Computed values

Crystal	Symmetry	System	experimental value	Functional	Remark	Result
BaAuAs	P6$_3$/mmc, #194	Y$_{Ba}$, 1 in 8	-	vdW-DF-cx	-	calculated occupied-unoccupied gap 0.000 eV
W$_2$S$_3$Se	C2/m, #12	nanosheet, 1 layer	-	r²SCAN+D3(BJ)-ATM	doubtful	electron affinity χ 3.67 eV
RhCo	R$\bar{3}$m, #166	-	-	PBE+D2	-	total magnetic moment per atom 1.13 Bohr magnetons per atom
β-Si$_3$N$_4$	P6$_3$/m, #176	-	formation enthalpy = -828 kJ/mol (powder, 298.15 K, fluorine combustion calorimetry)	SevenNet-l3i5 (machine-learned potential)	-	enthalpy of formation -1.14 eV/atom
GaSe	P6$_3$/mmc, #194	(10$\bar{1}$0)-oriented surface, 6.5 Å film	-	PBE	-	DOS within ~0.2 eV of E$_F$ 0.385 states/eV per atom
HfSSe	P3m1	sheet, 2 layers	-	revPBE	doubtful	E$_{vac}$ − E$_{VBM}$ 5.74 eV
CdZnSSe	P3m1	(11-20) surface, 6.1 Å film	-	PET-OMat-S (machine-learned potential)	-	surface energy σ 0.30 J/m^2
face-centered tetragonal In	-	(001)-oriented surface, 11.6 Å film	In (I4/mmm): mean surface energy = 0.63 J/m² (generally measured just below the melting point)	PBE	-	surface energy σ 0.38 J/m^2
HfTiSi$_2$	Pmc2$_1$, #26	(010)-oriented surface, 10.3 Å film	-	MACE-MPA-0 (machine-learned potential)	-	surface energy σ 2.24 J/m^2
GaAlS$_3$	C2/m, #12	(001)-oriented surface, 6.9 Å film	-	HSE06@PBE	-	calculated energy gap 2.85 eV
InAlAsSb	R3m, #160	(11$\bar{2}$0)-oriented surface, 6.6 Å film	-	PBE	-	E$_{vac}$ − E$_{VBM}$ 4.95 eV
WSeTe	P$\bar{3}$m1, #164	nanosheet, 1 layer	-	rev-vdW-DF2	doubtful	E$_{vac}$ − E$_{VBM}$ 5.50 eV
wolframite-type MgWO$_4$	P2/c, #13	(001)-oriented surface, 9.9 Å film	-	PBEsol	-	E$_{vac}$ − E$_{VBM}$ 7.19 eV
Hf3S5Se	R3	sheet, 3 layers	-	PBE+D3(BJ)	-	electron affinity χ 5.17 eV
Si$_2$GeSn	P3m1, #156	(11$\bar{2}$0)-oriented surface, 4.0 Å film, hydrogen-capped	-	r2SCAN	-	electron affinity χ 2.74 eV
tetragonal PbTiO3	P4mm	-	volume = 12.63 Å³/atom (diffraction)	PBE	doubtful: it relaxed to a cell whose proportions differ from the given one's by over 8%	mean atomic volume 14.1 A^3/atom
SnCdTe2	R-3m	-	-	PET-OMat-S (machine-learned potential)	-	mean atomic volume 30.7 A^3/atom
rock-salt TiN	Fm-3m	neutral Ti vacancy, 32-atom cell	-	PBE	-	mean radial displacement of the defect's first coordination shell (positive outward) 0.042 angstrom; maximum host-atom displacement 0.064 angstrom
WMoSi$_4$	P2$_1$/m, #11	-	-	PBEsol	-	mean atomic volume 13.4 A^3/atom
α-cristobalite GeO$_2$	P4$_1$2$_1$2, #92	(001)-oriented surface, 7.2 Å film	-	PBEsol	-	electron affinity χ 6.00 eV
Ge$_2$Sb$_2$Se$_5$	P$\bar{3}$m1, #164	nanosheet, 2 layers	-	HSE06@PBE	-	E$_{vac}$ − E$_{VBM}$ 5.10 eV
layered hexagonal AlN	P63/mmc	neutral N interstitial, 48-atom cell	-	PBE+rVV10L	-	total spin magnetic moment of the cell 1 μ_B; largest atomic spin magnetic moment 0.246 μ_B
Zn4TeS3	P-43m	-	-	PET-MAD-S 1.6+D3(BJ) (machine-learned potential)	-	largest normal-mode wavenumber at the simulation cell's Brillouin-zone center 294.6 cm-1; mixing enthalpy with respect to F$\bar{4}$3m ZnTe and F$\bar{4}$3m ZnS 54.24 meV atom⁻¹
VWN$_2$	Imm2, #44	(100)-oriented surface, 8.5 Å film	-	MACE-MPA-0 (machine-learned potential)	-	surface energy σ 2.05 J/m^2
B$_4$Ge	Cm, #8	-	-	PBEsol	-	enthalpy of formation 0.23 eV/atom
D023 ZrAl3	I4/mmm	-	volume = 17.34 Å³/atom (diffraction)	EAM (force field)	-	mean atomic volume 18.5 A^3/atom
Hf$_2$AuCuSi$_4$	P$\bar{4}$m2, #115	Ag$_{Cu}$, 1 in 4	-	PBEsol	-	length of lattice vector a 3.731 angstrom; lattice parameter c 9.044 angstrom; doped-site bond distance d$_{avg}$, averaged over the 8 nearest neighbours 2.659 angstrom; relative change in mean atomic volume 1.185 %
Mg4SSeTe2	#25	-	-	PET-MAD-S 1.6+D3(BJ) (machine-learned potential)	-	mean atomic volume 28.3 A^3/atom
Bi$_6$Sb$_2$Se$_{11}$S	-	nanosheet	-	PBEsol	-	alloy formation energy referenced to the corresponding Bi$_3$SbSe$_6$ and Bi$_3$SbS$_6$ sheets 1.781 meV atom⁻¹
SiGe2N4	P21/m	(010) surface, 4.5 Å film	-	r2SCAN	-	calculated minimum direct band gap 0.869 eV
MgCdGa$_4$O$_8$	F$\bar{4}$3m, #216	Cd$_{Ga}^{×}$, 28-atom cell	-	r2SCAN	doubtful	total spin magnetic moment of the cell 1 μ_B
Al$_2$InGaTeSe$_3$	-	Pb$_{Al}$ (next to 1 Ga and 3 Se) in a sheet, 1 in 8	-	r²SCAN+rVV10	-	substitution energy E$_{sub}$ 1.96 eV